{"formula": "zinc-blende aluminum arsenide", "xc": "DFT-r2SCAN", "highest Γ-point phonon frequency of the simulation cell [cm^-1]": 393.9}
{"formula": "InGa3As2Sb2", "sg": "Pm", "xc": "DFT (LDA)", "formation energy from the elements [eV/atom]": -0.18}
{"formula": "magnesium phosphide", "sg": "#224", "case": "(111) surface, 6.9 Å film", "xc": "HSE06@PBE", "CBM depth below vacuum [eV]": 2.50}
{"formula": "ordered CdSe0.2Te0.8", "sg": "#160", "case": "Bi-for-Te substitution (Bi_{Te}) (site 1 of 4), 1 in 16", "xc": "r2SCAN+rVV10", "remark": "doubtful: it includes the strain energy of another functional's geometry", "substitution energy [eV]": 2.02}
{"formula": "V2PAsS6", "sg": "#8", "case": "atomically thin sheet, 1 layer", "xc": "PBE+D3(BJ)", "density of states N(E) averaged over approximately EF ± 0.2 eV [states/eV per atom]": 0.523, "electron spin polarization in an energy window around EF [%]": 99.97, "largest single-site spin moment (m_max) [μ_B]": 1.800}
{"formula": "ordered LiTa0.5Nb0.5O3", "sg": "#146", "case": "neutral Ta vacancy (V_{Ta}), 40-atom cell, from the pure elements", "xc": "DFT-PBE", "E_f [eV]": 17.40}
{"formula": "TiPtSi", "sg": "#216", "xc": "TASK", "reciprocal of the direction-averaged inverse hole effective mass [m_e]": 0.709}
{"formula": "Pt2Mo-type VNi2", "sg": "Immm", "xc": "DFT-PBE", "density of states N(E) averaged over approximately EF ± 0.2 eV [states/eV per atom]": 0.843, "avg. Fermi velocity vF [10⁵ m/s]": 3.515}
{"formula": "hafnium orthosilicate", "sg": "#216", "case": "(110) surface, 8.7 Å film", "xc": "DFT-r2SCAN", "remark": "doubtful: it includes the strain energy of another functional's geometry", "E_surf [J/m2]": 1.67}
{"formula": "ordered Cd0.5Zn0.5O", "sg": "#115", "xc": "DFT-PBEsol", "cell length a [angstrom]": 3.365, "lattice parameter c [angstrom]": 4.907, "mass density [g/cm³]": 6.269, "average nearest-neighbor distance [angstrom]": 2.036, "average bond length from Cd to its 4 closest atoms [angstrom]": 2.189}
{"formula": "fergusonite YNbO4", "sg": "C2/c", "case": "(110) surface, 4.8 Å film", "xc": "HSE06@PBE", "calculated Eg [eV]": 5.79, "lab value": "bulk YNbO4 (monoclinic fergusonite, C2/c): band gap 4.56 eV (powder, 300 K, diffuse reflectance)"}
{"formula": "AuInNI", "sg": "#5", "xc": "PBE+D3(BJ)", "atomic volume [Å3/atom]": 24.5}
{"formula": "β-silicon nitride", "sg": "#176", "case": "Ge-for-N substitution (Ge_{N}) (site 1 of 2), 1 in 16", "xc": "PBE+D3(BJ)", "substitution energy [eV]": 7.16}
{"formula": "ordered InTe0.5Se0.5", "sg": "#186", "case": "Sn-for-In substitution (Sn_{In}) (next to 1 In and 3 Te), 1 in 16", "xc": "rev-vdW-DF2", "substitution energy [eV]": 0.66}
{"formula": "ordered Hg0.2Zn0.8Te", "sg": "#8", "case": "neutral Zn vacancy (V_{Zn}) (site 4 of 4), 30-atom cell", "xc": "vdW-DF", "remark": "doubtful", "calculated largest Eg near the Fermi energy [eV]": 0.641}
{"formula": "Fe3Ge", "sg": "Pm-3m", "case": "(111) surface, 8.3 Å film", "xc": "DFT-PBE", "vacuum work function [eV]": 4.65}
{"formula": "Ni3Ga", "sg": "Pm-3m", "case": "(111) surface, 4.1 Å film", "xc": "DFT-PBE", "average nearest-neighbor distance [angstrom]": 2.457, "distance between the top and bottom atomic planes of the slab [angstrom]": 2.377, "min. internuclear distance [angstrom]": 2.428}
{"formula": "Ru3Ga", "sg": "#194", "case": "(0001) surface, 6.5 Å film", "xc": "DFT-PBE", "vacuum work function [eV]": 4.78}
{"formula": "LaB4C2", "sg": "Amm2", "case": "neutral B vacancy (8-fold site), 28-atom cell, from the pure elements", "xc": "PET-MAD-S 1.6 (machine-learned potential)", "E_f [eV]": 1.04}
{"formula": "CdHfAs2O8", "sg": "#119", "xc": "DFT-PBEsol", "formation energy from the elements [eV/atom]": -1.86}
{"formula": "PtNiSi2", "sg": "#6", "case": "neutral Pt vacancy (V_{Pt}) (site 3 of 3), 24-atom cell", "xc": "r2SCAN+rVV10", "density of states N(E) averaged over approximately EF ± 0.4 eV [states/eV per atom]": 0.291}
{"formula": "TiVO4", "sg": "#31", "case": "(010) surface, 7.4 Å film", "xc": "DFT-PBE", "vacuum work function [eV]": 4.79}
{"formula": "Na3Li3Bi2", "sg": "P-6m2", "case": "(11-20) surface, 5.2 Å film", "xc": "DFT-PBE", "E_surf [J/m2]": 0.27}
{"formula": "ruthenium(IV) oxide", "case": "film, in (100) orientation,, about 9 Å thick", "xc": "r2SCAN+rVV10", "vacuum work function [eV]": 5.79}
{"formula": "lanthanum yttrium oxide", "sg": "#156", "case": "(11-20) surface, 7.6 Å film", "xc": "DFT-r2SCAN", "calculated Eg [eV]": 3.38}
{"formula": "CrMnTe2", "sg": "P-3m1", "case": "(10-10) surface, 3.5 Å film", "xc": "DFT-PBE", "vacuum work function [eV]": 4.25}
{"formula": "alpha-copper indium diselenide", "case": "(110) surface, 4.2 Å film", "xc": "PBEsol+D3(BJ)", "ionization potential [eV]": 5.33, "lab value": "CuInSe2 (I-42d): ionisation energy 5.65 eV (single crystal, (011) face, photoelectron spectroscopy)"}
{"formula": "ordered KMgSb0.5As0.5", "sg": "#74", "xc": "DFT-r2SCAN", "atomic volume [Å3/atom]": 29.5}
{"formula": "LiGaSe2", "sg": "I-42d", "xc": "MACE-MPA-0 (machine-learned potential)", "K0 [GPa]": 31}
{"formula": "boron nitride", "sg": "#187", "case": "atomically thin sheet, 1 layer", "xc": "HSE06@PBE", "calculated min. direct gap [eV]": 6.126, "lab value": "BN (hexagonal (h-BN), P63/mmc): smallest direct gap 6.45 eV (film, doped, 300 K, photocurrent excitation spectroscopy)"}
{"formula": "CoNiGeSi", "sg": "#26", "xc": "PET-OMat-S (machine-learned potential)", "atomic volume [Å3/atom]": 12.7}
{"formula": "4H-niobium diselenide", "case": "neutral Se vacancy (V_{Se}) (site 3 of 4), 36-atom cell", "xc": "r2SCAN+D3(BJ)", "remark": "doubtful", "density of states N(E) averaged over approximately EF ± 0.4 eV [states/eV per atom]": 0.650}